{"compound": "hexagonal BN", "system": "+0.5% biaxial strain in the (0001) plane", "method": "DFT (r2SCAN)", "calculated minimum vertical band gap [eV]": 4.109, "lab value": "BN (hexagonal layered, P63/mmc): smallest direct gap 6.36 eV (film, 300 K, photocurrent excitation spectroscopy)"}
{"compound": "1T-SSeSn", "method": "GW (G₀W₀@PBE)", "calculated minimum vertical band gap [eV]": 1.813}
{"compound": "AlAsGaSb", "space_group": "No. 160", "system": "+4.5% shear strain between [1-100] and [11-20]", "method": "DFT (r2SCAN)", "calculated minimum vertical band gap [eV]": 0.676}
{"compound": "RbHSO4", "space_group": "P21/c", "method": "DFT (PBE)", "calculated minimum vertical band gap [eV]": 5.748}
{"compound": "cubic O2Zr", "space_group": "No. 225", "method": "GW (G₀W₀@PBE)", "calculated minimum vertical band gap [eV]": 5.179, "lab value": "O2Zr (monoclinic, P21/c): smallest direct gap 5.3 eV (electron energy loss spectroscopy)"}
{"compound": "beta-quartz GeO2", "space_group": "No. 180", "method": "hybrid DFT (HSE06)", "calculated minimum vertical band gap [eV]": 5.378, "lab value": "GeO2 (rutile, P42/mnm): band gap 4.68 eV"}
{"compound": "Ba2YNbO6", "space_group": "Fm-3m", "system": "+1% biaxial strain in the (111) plane", "method": "HSE06@PBE", "calculated minimum vertical band gap [eV]": 4.715, "lab value": "unstrained Ba2YNbO6 (Fm-3m): band gap 3.8 eV (powder, diffuse reflectance)"}
{"compound": "HfO4Sn", "space_group": "No. 113", "method": "optB88-vdW", "calculated minimum vertical band gap [eV]": 2.768}